crystal & space group & case & method & result & lab value \\
\hline
PbSnP2 & R3m & - & DFT-LDA & hole mass (harmonic mean over directions) 0.384 m_e & - \\
Rh2CdSn & Fm-3m & at 5 GPa & r²SCAN+rVV10 & density of states within about 0.2 eV of the Fermi level 0.554 states/eV per atom; mean Fermi velocity 4.075 10⁵ m/s & - \\
monoclinic NbTi$_{3}$O$_{8}$ & #12 & +2.4% uniaxial strain along [100] & DFT-LDA & net magnetic moment 0.00 μB/atom & - \\
rhombohedral V$_{2}$WMo$_{2}$C$_{5}$ & #166 & - & rev-vdW-DF2 & volume 9.9 Å³/atom & - \\
WP & P-6m2 & - & SCAN & volume 14.3 Å³/atom & WP (Pnma): volume = 14.39 Å³/atom (diffraction) \\
orthorhombic PtSi & Pnma & +3% uniaxial strain along [001] & GGA-PBEsol & longest distance from Pt to its first shell of neighbours 2.949 Å; mean transverse strain -1.019 % & - \\
Si2N2O & Cmc21 & -2% uniaxial strain along [100] & HSE06 hybrid DFT & calculated smallest direct gap 6.592 eV & - \\
tetragonal Pb$_{2}$SnTiO$_{6}$ & #123 & - & GGA-PBEsol & volume 12.8 Å³/atom & - \\
rhombohedral Sc$_{2}$GaAlO$_{6}$ & #146 & - & r2SCAN meta-GGA & mean electron effective mass 2.45 m_e & - \\
ZnInGaTe4 & C2 & +3% biaxial strain in the (001) plane, other dimensions held & r2SCAN meta-GGA & hole mass (harmonic mean over directions) 0.261 m_e; mean in-plane stress, positive in tension 2.026 GPa & - \\
Ga2TeSe & Cm & +3% shear strain between [100] and [010] & PBE+D3(BJ) & density of states within about 0.2 eV of the Fermi level 0.017 states/eV per atom; energy relative to the unstrained cell 1.901 meV/atom; shear stress 0.762 GPa & - \\
tetragonal Fe$_{6}$PtNi & #123 & - & optB88-vdW & density of states within about 0.2 eV of the Fermi level 0.972 states/eV per atom; spin polarisation near the Fermi level -60.26 %; largest spin moment on one atom 2.654 μB & - \\